Fe5SbAs3 (Imm2) by HSE06 (remark: doubtful: it includes the strain energy of another functional's geometry) -> formation energy from the elements 0.0 eV atom⁻¹
Pt2Cu (R-3m) by PBEsol -> formation energy from the elements -0.1 eV atom⁻¹
CrAl (Imma), neutral aluminum on the chromium site, 36-site supercell by LDA (remark: doubtful) -> D(E) averaged from about 0.4 eV below to about 0.4 eV above EF 0.805 states/eV per atom, spin polarization near the Fermi level -4.52 %, net μ_spin per cell 1.795 Bohr magnetons, maximum local spin moment 1.444 Bohr magnetons
CsPd2F5 (C2/c), neutral F vacancy (site 1 of 2), 32-atom cell by HSE06 -> D(E) averaged from about 0.4 eV below to about 0.4 eV above EF 0.179 states/eV per atom
GaTaO4 (Pnc2), neutral gallium on the tantalum site, 24-site supercell by HSE06 -> theoretical largest energy gap near the Fermi level 3.050 eV, theoretical energy gap between occupied and unoccupied states 1.990 eV, net μ_spin per cell 2 Bohr magnetons, maximum local spin moment 0.809 Bohr magnetons; vs lab value: undoped GaTaO4 (P2/c): band gap = 4.61 eV (powder, diffuse reflectance)
Mg2Rh5AlB2 (P4/mbm), gallium on the boron site, sublattice concentration 1/8 by BEEF-vdW -> D(E) averaged from about 0.4 eV below to about 0.4 eV above EF 0.291 states/eV per atom
Co2Cu2Al(001) surface (I4/mmm), 7.1 Å thick film by HSE06 (remark: doubtful: the run may have ended in a false, metastable or unconverged electronic or spin state) -> net magnetization 0.6 μ_B/atom
Ag2HgSiSe3Te(010) surface (Cm), 16.7 Å thick film by r2SCAN -> surface formation energy 0.3 J m-2
Ni2Se3 (R-3c) by AM05 -> D(E) averaged from about 0.2 eV below to about 0.2 eV above EF 0.590 states/eV per atom
Ti10Ga3As3 (P-62m), neutral gallium on the titanium site (next to 3 As, 3 Ga and 2 Ti), 48-site supercell, all Δμ = 0 relative to the elemental phases by PBEsol -> energy of formation 1.6 eV
pyrochlore La2Ir2O7, phosphorus on the oxygen site (next to 4 La), sublattice concentration 1/28 by mBEEF -> D(E) averaged from about 0.4 eV below to about 0.4 eV above EF 0.358 states/eV per atom
Ti2TaRh3 (P4/mmm), neutral Ta-on-Rh antisite (next to 4 Rh, 4 Ta and 4 Ti), 24-atom cell, from the pure elements by PBEsol -> energy of formation 1.9 eV